First-principles data

compound; space group; case; method; remark; result; experimental value
beta-GaS; -; -; PET-MAD-S 1.6+D3(BJ) (machine-learned potential); -; "mean lattice thermal conductivity at 300 K 24.83 W/(m K); lattice thermal conductivity across the c axis at 300 K 36.20 W/(m K); lattice thermal conductivity along the c axis at 300 K 2.073 W/(m K); mean lattice thermal conductivity at 300 K with a single isotope of each element 26.76 W/(m K)"; thermal conductivity = 10 W/(m K) (single crystal, in the basal plane, 295 K, steady-state heat flow)
BaTe; Pm-3m; at 6 GPa; DFT (r2SCAN); doubtful: two programs disagree under PBEsol; "mean lattice thermal conductivity at 300 K 5.480 W/(m K); mean lattice thermal conductivity at 300 K with a single isotope of each element 5.599 W/(m K)"; -